DFT results

Crystal & Symmetry & Case & Method & Remark & Result & experiment \\
\hline
Cu$_2$CdSnO$_4$ (copper cadmium tin oxide) & P$\bar{3}$m1 & at 20 GPa & MACE-MPA-0 (machine-learned potential) & - & mean atomic volume 12.9 Å³/atom & - \\
Cs$_2$Se$_3$ (cesium selenide) & Cmc2$_1$ & - & PBE & - & mean atomic volume 40.8 Å³/atom & volume 37.86 Å³/atom (diffraction) \\
TiWTa2 & C2/m & C2/m order with 44% unlike pairs & PW91 & - & average DOS within approximately ±0.4 eV of the Fermi level 1.260 states/eV per atom & - \\
α-SrSi$_2$ & - & - & PET-OMat-S (machine-learned potential) & without LO-TO splitting & highest Γ-point phonon frequency 404 cm⁻¹ & - \\